Calculated properties

## ZrLa4Si2O12 (R-3), -2.4% biaxial strain in the (0001) plane, other dimensions held
r²SCAN results
strain energy: 20.54 meV atom⁻¹
avg. in-plane stress (+ = tension): -11.70 GPa

## W3NbS7Se (Pm), +2% biaxial strain in the (001) plane
DFT-LDA results
remark: doubtful: the average over energy may be far from the value at the Fermi level itself, and can even change the other way
DOS within ~0.4 eV of EF: 0.228 states/eV per atom

## MgS (P63mc), at 6 GPa
GGA-PBEsol results
a-axis lattice constant: 3.891 Å
c: 25.24 Å
ρ: 2.263 g/cm^3
average nearest-neighbor distance ⟨dNN⟩: 2.376 Å
minimum distance from Mg to its nearest neighbors: 2.373 Å
longest Mg bond length in the first coordination shell: 2.381 Å
lab value: MgS (Fm-3m) at ambient pressure: density 2.7 g/cm³

## HgRb2F4 (I4/mmm)
SevenNet-0+D3(BJ) (machine-learned potential) results
formation energy per atom: -2.2 eV/atom

## Al3Co3WTi (R-3m)
r²SCAN results
mean atomic volume: 13 Å³ per atom

## ordered Sc0.75In0.25N (C2/c)
r²SCAN results
energy relative to the C2/m ordering with 42% unlike pairs: -0.391 meV atom⁻¹

## NbCr2TiO8 (Cmmm), on the lattice of TiRu2NbO8
r²SCAN results
computed bandgap: 0.0 eV

## ZrTiTe4, sheet, -3% biaxial strain in its plane
DFT-LDA results
E_vac − EF: 5.0 eV

## zinc blende AlN
GGA-PBE results
mean atomic volume: 11 Å³ per atom
lab value: AlN (P63mc): volume 10.43 Å³/atom (diffraction)

## GaTlMg10 (C2), -4.5% biaxial strain in the (001) plane
SevenNet-l3i5 (machine-learned potential) results
strain energy: 11.16 meV atom⁻¹
avg. in-plane stress (+ = tension): -1.717 GPa

## PbS2 (I4/mcm)
r²SCAN results
computed bandgap: 0.3 eV

## Ge9C (Cm), +3% biaxial strain in the (010) plane, other dimensions held
PET-MAD-S 1.6 (machine-learned potential) results
strain energy: 19.89 meV atom⁻¹
avg. in-plane stress (+ = tension): 4.863 GPa

## Ca4PBiO (I4mm)
GGA-PBE results
a-axis lattice constant: 4.607 Å
c: 16.34 Å
ρ: 3.986 g/cm^3
average nearest-neighbor distance ⟨dNN⟩: 2.599 Å
minimum distance from P to its nearest neighbors: 2.889 Å
longest P bond length in the first coordination shell: 3.711 Å

## WTeSe, 2D sheet
GGA-PBEsol results
lowest ω_opt(Γ) (< 0 if imaginary): 81.49 cm-1

## PbGeCTe (R3m), on the lattice of PbGeCSe
rev-vdW-DF2 results
DOS within ~0.2 eV of EF: 0.240 states/eV per atom
mean magnitude of the group velocity on the Fermi surface: 12.18 10⁵ m/s

## ordered Si0.5Sn0.5 (P63mc), +2% uniaxial strain along [1-100]
GGA-PBEsol results
mean atomic volume: 27 Å³ per atom

## AlRuLa2O6 (I4/m), -1% biaxial strain in the (001) plane
GGA-PBEsol results
computed bandgap: 0.0 eV

## MoSSe, 2D sheet, on the lattice of GeSSe
CHGNet 0.3.0 (machine-learned potential) results
lowest ω_opt(Γ) (< 0 if imaginary): 158.7 cm-1

## HfSi3C4 (Pm), at 3 GPa
GGA-PBE results
DOS within ~0.2 eV of EF: 0.228 states/eV per atom

## Re3B (Cmcm), -1% uniaxial strain along [100]
BLYP results
computed bandgap: 0.0 eV
lab value: unstrained Re3B (Cmcm): band gap 0 eV (a metal, no gap)

## C54 TiGe2 (Fddd)
SCAN results
DOS within ~0.2 eV of EF: 0.348 states/eV per atom

## 15R-SiC
GGA-PBEsol results
remark: without LO-TO splitting
highest phonon wavenumber at q = 0 (without LO–TO splitting): 923 cm-1
lab value: highest zone-centre phonon 965 cm⁻¹ (15R, Raman)

## Al3Ga2P2As3 (R3m)
GGA-PBEsol results
mh* (harmonic average over directions): 0.226 m0

## ordered Ga0.5Al0.5N (P3m1), +0.5% biaxial strain in the (0001) plane
HSE06@PBE results
computed minimum direct band gap: 4.064 eV

## MnPbF6 (P4/mmm)
PBE+D3(BJ) results
mean atomic volume: 19 Å³ per atom

## ScTe (Fm-3m), on the lattice of ScSe
DFT-LDA results
remark: without LO-TO splitting
highest phonon wavenumber at q = 0 (without LO–TO splitting): 326 cm-1

## InLiTl2Cl6 (P-3m1), -2% uniaxial strain along [0001]
HSE06@PBE results
computed minimum direct band gap: 4.854 eV

## FeB (Cmcm)
GGA-PBEsol results
net magnetization: 0.7 Bohr magnetons per atom
lab value: FeB (Pnma): saturation moment per atom 0.549 μB (powder, magnetometry)

## Mg3Zn5S4Se4 (Pm), +1.5% uniaxial strain along [010], other dimensions held
PBE+D3 results
me*: 0.16 m0

## ZnCd5S5Se (P31m)
r²SCAN results
bulk modulus B: 61 GPa

## Al2Ga3InSb6 (P3m1)
WC results
mean atomic volume: 30 Å³ per atom

## VHfN2 (P4/mmm)
DFT-LDA results
remark: doubtful
spin polarization ratio near the Fermi energy: 19.96 %
largest on-site spin moment: 0.403 μB